[HSEsol] KIn4 in I4/mmm: average volume per atom = 28.8 A^3/atom
[DFT-PBEsol] PdPtNi2 in P4/mmm: average volume per atom = 12.7 A^3/atom
[hybrid DFT (HSE06)] monoclinic Cd₂SnO₄ in No. 12: average volume per atom = 13.6 A^3/atom [observed: Cd2SnO4 (Pbam): volume = 12.51 Å³/atom (diffraction)]
[r2SCAN+SOC] tetragonal Ag₃BiSe₄ in No. 121: average volume per atom = 28.3 A^3/atom
[DFT-PBEsol] tetragonal MgZn₄STe₄ in No. 82: average volume per atom = 26.8 A^3/atom
[HSE12] orthorhombic Pt₂B in No. 58: average volume per atom = 12.9 A^3/atom
[DFT (r2SCAN)] monoclinic LiSeSbS in No. 6: average volume per atom = 23.6 A^3/atom
[HSE12+SOC] orthorhombic GeTe₂ in No. 60: average volume per atom = 30.8 A^3/atom
[DFT-PBEsol] trigonal Mg₂CdZn₃S₆ in No. 156: average volume per atom = 17.0 A^3/atom
[HISS] rhombohedral Hf₃P₄ in No. 166: average volume per atom = 17.9 A^3/atom
[PET-OMat-S (machine-learned potential)] tetragonal RuRh₃ in No. 123: average volume per atom = 14.0 A^3/atom
[DFT-PBEsol] trigonal LiZrSe₂ in No. 164, -1.5% uniaxial strain parallel to [0001]: average volume per atom = 19.2 A^3/atom
[rVV10] trigonal Na₂ThBr₆ in No. 162: average volume per atom = 32.8 A^3/atom
[PET-OMat-S (machine-learned potential)] tetragonal Y₂ScMg in No. 99: average volume per atom = 28.1 A^3/atom
[BEEF-vdW] orthorhombic SrCaZnBi₂ in No. 36: average volume per atom = 32.9 A^3/atom
[PET-OMAD-S+D3(BJ) (machine-learned potential)] rhombohedral ZrS₂ in No. 166: average volume per atom = 20.6 A^3/atom